Formula; Symmetry; Case; Functional; Remark; Result; expt.
PbBr2; -; sheet; PBE; -; "computed largest gap near EF 2.742 eV; computed energy separation between the highest filled and lowest empty states 2.742 eV"; -
Na3As-type trilithium phosphide; -; Si on the P site (Si_P), (0001)-oriented, in-plane biaxial strain of +2%, 1 of 18 sites doped; LDA; doubtful; "net magnetic moment of the simulation cell (spin only) 0.003 Bohr magnetons; maximum spin magnetic moment on a single atom 0.000 Bohr magnetons"; -
Al3Co(111) surface; Pm-3m; 6.5 Å thick film; PBE; -; computed VBM–CBM gap 0.0 eV; -
Ga4In2S5Se; -; Cd on the Ga site (Cd_Ga) (site 1 of 4) in a sheet, 1 in every 12 substituted; HSE03; doubtful; ionization potential 6.4 eV; -
ordered Cs0.5Na0.5Au; P4/mmm; -; PBE; -; "length of lattice vector a 3.923 Å; cell length c 8.019 Å; crystal density 7.398 g cm⁻³; mean distance to the closest neighbouring atom 3.207 Å; minimum nearest-neighbour distance 2.965 Å"; -
AlN3Sc2(001) surface; I4/mmm; 13.1 Å thick film; LDA; -; ionization potential 3.4 eV; -
PbSn(001) surface; Pmma; 13.4 Å thick film; PBEsol; -; "mean distance to the closest neighbouring atom 2.891 Å; extent of the slab's atomic coordinates along the surface normal 11.72 Å; minimum nearest-neighbour distance 2.855 Å"; -
B1 yttrium(III) nitride; -; -; PBEsol; -; V/N 14 Å³ per atom; volume 14.50 Å³/atom (diffraction)
MnMo(010) surface; Cmmm; 10.6 Å thick film; PBE; doubtful; vacuum work function 4.2 eV; -
GaAlPSb; R3m; (11-20) surface, 4.1 Å film; PBEsol; -; EA 3.8 eV; -
Al4AuCu; I422; -; PBE+D3; -; electronic DOS in a window of about ±0.2 eV centered on the Fermi energy 0.336 states/eV per atom; -
ordered Ge0.5SiSn0.5C; P3m1; -; PBEsol; -; formation enthalpy 0.4 eV per atom; -
Zn2SnGeO6; R3; neutral Sn-on-Zn antisite (site 2 of 2), 40-atom cell; HSE06@PBE; -; "computed largest gap near EF 2.341 eV; computed energy separation between the highest filled and lowest empty states 0.697 eV"; -
ordered Ta0.5Nb0.5P; Cm; Ge on the P site (Ge_P) (site 1 of 6), x_Ge = 16.7%; PBE; doubtful; electronic DOS in a window of about ±0.4 eV centered on the Fermi energy 0.355 states/eV per atom; -
hexagonal-diamond Ge; P63/mmc; (10-10) surface, 17.3 Å film, hydrogen-capped; PBE; -; ionization potential 4.2 eV; -
O6Pb2SnTi; Fm-3m; -; HSEsol; -; computed VBM–CBM gap 4.1 eV; -